How well do first-principles methods describe ClF3 (P21/c)?

Volume
- lab: 16.09 Å³/atom (diffraction)
- calculated, r2SCAN meta-GGA: 15.25 Å³/atom